Computed values

Calculations on strontium tungstate [P2/c, #13] with DFT-PBEsol yield a formation energy per atom of -2.66 eV atom⁻¹. Experimentally, SrWO4 (I41/a) has a formation enthalpy of -1639 kJ/mol (298 K, Barin's thermochemical tables).

With DFT-r2SCAN, we obtain for ordered K1.5Na0.5AuAs [Pm, #6] a formation energy per atom of -0.61 eV atom⁻¹.

With mBEEF, we obtain for KNaLiRhH6 [F-43m, #216] a formation energy per atom of -0.39 eV atom⁻¹.

Calculations on Co2PtTe6 [P-31m, #162] with PET-OMat-S (machine-learned potential) yield a formation energy per atom of -0.28 eV atom⁻¹.

Calculations on TlTaF6 [R-3m] with SevenNet-0 (machine-learned potential) yield a formation energy per atom of -2.97 eV atom⁻¹.

Calculations on Ti2NbSn [Ama2, #40] with N12 (remark: doubtful: it includes the strain energy of another functional's geometry) yield a formation energy per atom of -0.35 eV atom⁻¹.

Calculations on a 2D sheet of NbSe5 [Cmcm, #63] (1 monolayer) with DFT-r2SCAN (remark: doubtful: it includes the strain energy of another functional's geometry) yield a formation energy per atom of -0.46 eV atom⁻¹.

With DFT (LDA), we obtain for Nb5Se2 [I4/mmm] (remark: doubtful: it includes the strain energy of another functional's geometry) a formation energy per atom of -0.46 eV atom⁻¹.